- Pb2SiC2 [R3m]: PET-MAD-S 1.6 (machine-learned potential) (remark: doubtful: it relaxed to a cell whose proportions differ from the given one's by over 8%) V/N 21.3 Å³ per atom
- hexagonal WSi2 [P6222], +2.4% biaxial strain in the (0001) plane: PW91 V/N 14.1 Å³ per atom [measured: unstrained WSi2 (I4/mmm): volume = 13.48 Å³/atom (diffraction)]
- KF [Fm-3m]: PET-MAD-S 1.6 (machine-learned potential) V/N 18.8 Å³ per atom [measured: volume = 19.11 Å³/atom (diffraction)]
- PtSrAs [P63/mmc]: WC V/N 23.4 Å³ per atom
- Pb2CGe [Pmn21]: LDA V/N 23.4 Å³ per atom
- HfSrCO [R3m], biaxially strained by -2.4% in the (0001) plane: PBE V/N 14.6 Å³ per atom
- θ-TaN [P-6m2]: PBE V/N 10.9 Å³ per atom [measured: volume = 10.78 Å³/atom (diffraction)]
- Cu3TaSe4 [P-43m]: PBEsol V/N 22.0 Å³ per atom
- Ni2Pd [P63/mmc]: PET-OMat-S (machine-learned potential) V/N 12.7 Å³ per atom
- HfTi3AlN3 [P-6m2]: PET-OMat-S (machine-learned potential) V/N 12.1 Å³ per atom
- GaAlN2 [Pm]: PET-OMAD-S (machine-learned potential) V/N 8.9 Å³ per atom
- ScGa3O6 [Cm], +2% biaxial strain in the (001) plane: GFN1-xTB (tight binding) V/N 10.6 Å³ per atom
- BiSbSeTe2 [P21/m], biaxially strained by +2.4% in the (010) plane: PBE+D3(BJ) V/N 32.1 Å³ per atom
- MoWO4 [P-421m]: PBEsol V/N 11.0 Å³ per atom
- rock-salt SnP [Fm-3m]: revTPSS V/N 21.2 Å³ per atom
- half-Heusler NiTiSi: SevenNet-0+D3(BJ) (machine-learned potential) V/N 14.0 Å³ per atom [measured: NiTiSi (Pnma): volume = 13.19 Å³/atom (diffraction)]
- CaCsBr3 [P63/mmc]: PBE V/N 40.0 Å³ per atom
- TaAlSr2O6 [P4/mmm], under 8 GPa: r²SCAN V/N 11.6 Å³ per atom
- LaCsNF [R3m], under uniaxial strain of +3% in the [11-20] direction: CHGNet 0.3.0 (machine-learned potential) V/N 23.4 Å³ per atom
- WMoCu3Al3 [Pmm2], +0.8% uniaxial strain along [100]: PBE V/N 14.1 Å³ per atom
- Ga3CoDy [Pm-3m]: PBE V/N 16.8 Å³ per atom
- dolomite CaMgC2O6 [R-3], -2.4% biaxial strain in the (0001) plane: r2SCAN+rVV10 V/N 10.3 Å³ per atom [measured: unstrained CaMgC2O6 (R-3): volume = 10.67 Å³/atom (297 K, diffraction)]
- α-quartz SiO2 [P3221]: BKS (force field) V/N 12.7 Å³ per atom [measured: volume = 12.62 Å³/atom (diffraction)]
- IrPt [R-3m]: PBEsol V/N 14.5 Å³ per atom
- stannite CdCu2GeSe4 [I-42m], biaxially strained by -1.2% in the (001) plane: PBEsol+U V/N 22.5 Å³ per atom
- Nb2ZrHfO8 [Amm2], biaxially strained by -2% in the (001) plane: PBEsol V/N 10.3 Å³ per atom
- CaZnO2 [P3m1]: SevenNet-l3i5 (machine-learned potential) V/N 15.1 Å³ per atom
- zinc-blende SnC [F-43m]: PBE V/N 16.5 Å³ per atom
- SnTiBa2O6 [Fm-3m], under 2 GPa: PBEsol V/N 13.1 Å³ per atom
- HfZrO4 [P-4m2], under 3 GPa: r²SCAN V/N 10.9 Å³ per atom
- MoRu2Si6 [I4/mmm]: PBEsol V/N 13.0 Å³ per atom
- TiZrCo2O6 [R3]: PBE V/N 11.0 Å³ per atom